Experiment gives unstrained Co0.25Pt0.75 (Pm-3m) a saturation moment per atom of 0.7 μB. AM05 gives L12-ordered CoPt3 (+2% (110) biaxial strain) a magnetic moment of 0.73 μ_B/atom.
r2SCAN+SOC gives tetragonal Ba1 Cr1 Li2 O4 (space group I-42m) (udud magnetic order) a magnetic moment of 0.00 μ_B/atom.
hybrid DFT (HSE06) gives orthorhombic Ba2 Mn1 Se4 (space group Fmmm) ([100] axis strained by -3%, remaining dimensions unchanged) (remark: not the ground state) a magnetic moment of 0.00 μ_B/atom.
DFT (r2SCAN) gives α-Mn2O3 (space group Ia-3) a magnetic moment of 1.60 μ_B/atom.
PBEsol+SOC gives orthorhombic C2 Fe1 Y1 (space group Amm2) a magnetic moment of 0.19 μ_B/atom.
OFR2 predicts that VPt2S6 (space group P-3m1) has a magnetic moment of 0.13 μ_B/atom.
In the lab, Fe2 Mn1 Si1 (Fm-3m) shows a saturation moment per atom of 0.65 μB (magnetization). DFT-PBEsol gives tetragonal Fe2 Mn1 Si1 (space group P4/mmm) (spiral order, spins rotating in 120° steps) a magnetic moment of 0.00 μ_B/atom.
DFT-PBEsol predicts that MnNi3Ga2 (space group P-3m1) (spins parallel) has a magnetic moment of 0.63 μ_B/atom.
vdW-DF-cx gives triclinic La1 O6 Ru1 Sr2 (space group P-1) a magnetic moment of 0.30 μ_B/atom.
DFT (r2SCAN) gives cubic Co1 Mo1 Nb1 Ru1 (space group F-43m) a magnetic moment of 0.74 μ_B/atom.
DFT-PBEsol gives tetragonal Co1 Mn1 (space group P4/mmm) (in the unit cell of IrMn) a magnetic moment of 0.50 μ_B/atom.
DFT (r2SCAN) gives Mn6ZnGeN2 (space group P4/mmm) a magnetic moment of 2.02 μ_B/atom.
DFT-PBEsol predicts that Mo2InGaO8 (space group Imm2) (+3% shear strain between [001] and [010]) has a magnetic moment of 0.15 μ_B/atom.
DFT-PBEsol gives rutile VO2 ([110], [001] shear strain component = +1.5%) a magnetic moment of 0.33 μ_B/atom.
DFT (r2SCAN) predicts that monoclinic O3 V1 Zn1 (space group C2/c) (opposite spins on successive (001) layers) has a magnetic moment of 0.00 μ_B/atom.
r2SCAN+rVV10 predicts that trigonal Mo2 Pb2 Se10 V1 (space group P-3m1) has a magnetic moment of 0.08 μ_B/atom.
hybrid DFT (HSE06) gives triclinic Mn1 Na1 O5 P1 (space group P-1) a magnetic moment of 0.00 μ_B/atom.
DFT (r2SCAN) gives MnPdNi4 (space group F-43m) (spins tetrahedral) a magnetic moment of 0.00 μ_B/atom.
HLE17 predicts that trigonal Cl1 Cr1 S1 (space group P3m1) has a magnetic moment of 1.00 μ_B/atom.
PBEsol+SOC gives tetragonal As3 K1 Mn4 (space group P4/mmm) a magnetic moment of 1.79 μ_B/atom.
DFT-PBEsol gives hexagonal Co3 Fe1 (space group P63/mmc) a magnetic moment of 1.78 μ_B/atom.
Experiment gives Y3Fe5O12 (Ia-3d) a saturation moment per atom of 0.25 μB (garnet, 0 K). rev-vdW-DF2+U gives yttrium iron garnet (Y3Fe5O12) a magnetic moment of 1.25 μ_B/atom.
DFT-PBEsol predicts that WTi3O8 (space group Immm) (+2.4% biaxial strain in the (001) plane) has a magnetic moment of 0.10 μ_B/atom.
DFT (r2SCAN) gives Fe6PdPt3Ni4 (space group P1) a magnetic moment of 1.60 μ_B/atom.